First-principles data

## face-centered cubic ruthenium metal, (001)-oriented surface, film 5.6 angstroms in thickness
DFT-PBEsol results
vacuum work function: 5.0 eV
observed: Ru (P63/mmc): work function 5.52 eV ((001) face, macroscopic work function)

## hcp magnesium metal, (0001)-oriented surface, film 10.3 angstroms in thickness
DFT (LDA) results
vacuum work function: 3.9 eV
observed: work function 3.84 eV (hcp, (0001) face)

## NiTiSi$_{2}$, (100) surface slab, about 8 Å thick, orientation given in the ordered crystal's axes, with tantalum in place of the outermost titanium
DFT (LDA) results
vacuum work function: 4.5 eV

## GeSe2 (space group P-3m1), sheet, 4 layers
SCAN results
remark: doubtful
vacuum work function: 5.8 eV